Simulation summary

| formula | space group | system | theory | remark | result | experimental value |
|---|---|---|---|---|---|---|
| Mg₂HgZnSe₄ | I-42m, #121 | - | hybrid DFT (HSE06) | without LO-TO splitting | top zone-centre optical mode 287 cm⁻¹ | - |
| ZrSi2 | Cmcm | at 3 GPa | PET-OMat-S (machine-learned potential) | - | atomic volume 16.4 A^3/atom | ZrSi2 (Cmcm) at ambient pressure: volume = 16.71 Å³/atom (diffraction) |